DFT results

Cs2NbO3F (I4mm) by BLYP (remark: doubtful: it includes the strain energy of another functional's geometry) → formation enthalpy -2.56 eV per atom
Ba₂Lu₂O₅ (C2/m, no. 12) by DFT (PBEsol) → median optical transition energy E_med 8.129 eV
Cd₃SSe₅Zn₃ (P3m1, no. 156) by PET-OMat-S (machine-learned potential) → formation enthalpy -0.64 eV per atom
cesium silver bismuth chloride double perovskite (Fm3̄m, no. 225), -0.75% biaxial strain in the (001) plane by DFT (PBEsol) → volume 30.1 Å³/atom [lab value: unstrained Cs2AgBiCl6 (Fm-3m): volume = 31.43 Å³/atom (293 K, diffraction)]
CRuTa₂ (P6₃/mmc, no. 194), at 15 GPa by DFT (PBEsol) → volume 12.9 Å³/atom
Ge₂HfO₈Zr (P4̄2m, no. 111) by DFT (PBEsol) → formation enthalpy -2.45 eV per atom
C₃Ga₆N₂ (R3̄m, no. 166) by r2SCAN meta-GGA → C33 293.0 GPa, C44 87.54 GPa, Poisson's ratio from the Hill-averaged bulk and shear moduli 0.238, longitudinal wave velocity of the polycrystalline aggregate 6.933 km/s, polycrystalline transverse sound velocity 4.065 km/s, ΘD (elastic) 584.4 K
carbon ditelluride (CTe₂) (Pbcn, no. 60), at 2 GPa by vdW-DF3-opt1 → volume 27.2 Å³/atom
N₄S₃SeSr₁₀ (P1, no. 1) by HSE12s+SOC → theoretical VBM–CBM gap 1.65 eV
Sc2CI2 (R-3m), started as R-3m by SCAN+rVV10 → formation enthalpy -1.23 eV per atom
ClLaSe (Pmmn, no. 59), on the lattice of YSeCl by r2SCAN+D3(BJ) → mean nearest-neighbour distance 2.836 Å, average La-site bond length (6 nearest neighbors) 2.888 Å
diiron silicide (Fe₂Si) (P3̄m1, no. 164), +0.5% biaxial strain in the (0001) plane by DFT-LDA → energy difference ΔE with respect to the unstrained lattice 0.875 meV per atom, mean in-plane stress σ∥ (positive = tensile) 2.829 GPa
CuMg₇O₈ (R3̄m, no. 166), at 5 GPa by PBEsol+DMFT → maximum long-time d-shell magnetic moment in the paramagnetic phase 0.923 μB, highest instantaneous on-site magnetic moment of the d electrons 0.961 μB
Ba2Ir4In3Ga (P-4m2) by DFT (PBEsol) → volume 22.3 Å³/atom
CrMg₃O₆ (R3, no. 146) by OFR2 → median optical transition energy E_med 2.001 eV
HgSSeZn (R3m, no. 160), -1.5% biaxial strain in the (0001) plane by DFT (PBEsol) → strain perpendicular to the (0001) plane 1.168 %
Br₂H₄O₂Sr (C2/m, no. 12) by SG4 → theoretical VBM–CBM gap 5.00 eV
Hf4CrCN4 (I4mm) by LAK → total magnetic moment per atom 0.31 μ_B/atom
Ca₂Co₄Si₃Ta (P4̄m2, no. 115), on the lattice of Ca2TaIr4Si3 by DFT (PBEsol) → bulk modulus 57 GPa
S₃Se₃VW₂ (Cm, no. 8) by mBEEF → electronic density of states near the Fermi level (within about 0.2 eV) 0.372 states/eV per atom
strontium orthovanadate (Sr₃V₂O₈) (R3̄m, no. 166), +1.5% biaxial strain in the (0001) plane by B1WC → theoretical VBM–CBM gap 5.19 eV [lab value: unstrained Sr3V2O8 (R-3m): band gap = 3.45 eV (powder, 295 K, UV-visible diffuse reflectance)]
C4H6I2N2Zn (Cmcm), at 4 GPa by r2SCAN+D3(BJ) → conduction-band effective mass 1.50 m_0
IrSiTi (Pnma, no. 62) by DFT-LDA → electronic density of states near the Fermi level (within about 0.4 eV) 0.657 states/eV per atom
InNi₄SbSn₂ (I4/mmm, no. 139) by GAM → theoretical VBM–CBM gap 0.00 eV